{"compound": "HfZrGe2O8", "space_group": "I-4", "method": "SevenNet-0 (machine-learned potential)", "shear sound speed (polycrystalline) [km s⁻¹]": 3.365, "ΘD (elastic) [K]": 510.0}
{"compound": "2H-ScCuO2(11-20)", "space_group": "P6_3/mmc", "system": "8.0 Å thick layer", "method": "PBEsol", "E_vac − E_VBM [eV]": 4.22}
{"compound": "Hf3ZrAl12", "space_group": "Amm2", "method": "PBE", "remark": "doubtful: it relaxed to a cell whose proportions differ from the given one's by over 8%", "volume per atom [Å³ per atom]": 17.3}
{"compound": "CaCd2C3N6", "space_group": "C2/m", "system": "O substituting for N (site 1 of 2), 16.7% O", "method": "r2SCAN", "cell parameter a [Å]": 6.223, "length of lattice vector b [Å]": 11.53, "unit-cell parameter c [Å]": 5.429, "mean dopant–nearest-neighbour distance [Å]": 1.217, "change in cell volume per atom [%]": 8.438}
{"compound": "ScInN2", "space_group": "P4/mmm", "system": "oxygen substituting for nitrogen (O_N) (next to 2 In and 4 Sc), substituted fraction x = 1/16", "method": "r2SCAN", "ΔE_sub [eV]": -2.45}
{"compound": "Al3NPSb", "space_group": "Cm", "method": "PBEsol", "volume per atom [Å³ per atom]": 18.4}
{"compound": "α-SnS", "space_group": "Pnma", "system": "neutral antisite tin on the sulfur sublattice (Sn_S), sulfur-rich, 32 atoms/cell", "method": "rVV10", "formation enthalpy [eV]": 3.90}
{"compound": "Y2Sc3N5", "space_group": "I4/mmm", "method": "PET-OMat-S (machine-learned potential)", "remark": "without LO-TO splitting", "highest Γ-point phonon frequency [cm-1]": 619}
{"compound": "Ni3In2S2", "space_group": "R-3m", "system": "neutral In vacancy (6-fold site), 28-atom cell", "method": "PBE", "mean radial shift ⟨Δr⟩ of the defect's first neighbours (negative if inward) [Å]": 0.126, "greatest distance moved by any host atom [Å]": 0.138}
{"compound": "In2Ga2MgCdO8", "space_group": "Cm", "method": "MACE-MPA-0 (machine-learned potential)", "shear sound speed (polycrystalline) [km s⁻¹]": 2.801, "ΘD (elastic) [K]": 401.6}
{"compound": "LiFeP", "space_group": "P4/nmm", "method": "PBEsol", "electronic density of states near the Fermi level (within about 0.2 eV) [states/eV per atom]": 0.507}
{"compound": "InGa4As4Sb(11-20)", "space_group": "R3m", "system": "4.1 Å thick layer", "method": "r2SCAN", "calculated lowest direct bandgap [eV]": 1.909}
{"compound": "Fe2GeSi(010)", "space_group": "Pmn2_1", "system": "5.5 Å thick layer", "method": "PBEsol", "magnetic moment per atom [Bohr magnetons per atom]": 0.97}
{"compound": "trigonal Te", "space_group": "P3121", "system": "(0001) surface, 8.0 Å film", "method": "PBEsol", "γ_surf [J m-2]": 0.74}
{"compound": "t-HfO2(100)", "system": "3.6 Å thick layer", "method": "HSE06@PBE", "E_vac − E_VBM [eV]": 7.34}
{"compound": "AsSbSe3", "space_group": "Pnma", "system": "magnesium substituting for antimony (Mg_Sb), substituted fraction x = 1/8", "method": "rVV10", "cell parameter a [Å]": 13.06, "length of lattice vector b [Å]": 3.921, "unit-cell parameter c [Å]": 10.58, "doped-site bond distance d_avg, averaged over the 5 nearest neighbours [Å]": 2.745, "change in cell volume per atom [%]": -0.964}
{"compound": "In2Al3Ga5N10", "space_group": "Pm", "method": "revPBE", "calculated band gap [eV]": 0.94}
{"compound": "Pt3SSe2Te3", "space_group": "P3m1", "system": "sheet, 1 layer thick", "method": "PBE+D3(BJ)", "remark": "doubtful", "workfunction [eV]": 4.96}
{"compound": "Pt2Se3Te", "space_group": "P3m1", "system": "sheet, 1 layer thick", "method": "PBE+D3(BJ)", "remark": "doubtful", "workfunction [eV]": 4.59}
{"compound": "Bi2RuFeO6", "space_group": "R3", "system": "platinum substituting for ruthenium (Pt_Ru), substituted fraction x = 1/4", "method": "r2SCAN", "remark": "not the ground state", "electronic density of states near the Fermi level (within about 0.4 eV) [states/eV per atom]": 0.300, "electron spin polarization in an energy window around EF [%]": -92.10, "cell spin magnetic moment [Bohr magnetons]": 22, "maximum local spin moment [Bohr magnetons]": 3.702}
{"compound": "L10 CoPt", "space_group": "P4/mmm", "method": "PET-OMat-S (machine-learned potential)", "volume per atom [Å³ per atom]": 13.4, "experiment": "volume 13.34 Å³/atom (diffraction)"}
{"compound": "B2 NiAl", "space_group": "Pm-3m", "system": "(110) surface, 10.2 Å film", "method": "LDA", "electronic density of states near the Fermi level (within about 0.2 eV) [states/eV per atom]": 0.498}
{"compound": "rock-salt TiC", "method": "PBEsol", "volume per atom [Å³ per atom]": 9.9, "experiment": "volume 10.13 Å³/atom (diffraction)"}
{"compound": "Ga2AlP3(100)", "space_group": "I-4m2", "system": "7.7 Å thick layer", "method": "GLLB-SC", "calculated band gap [eV]": 2.35}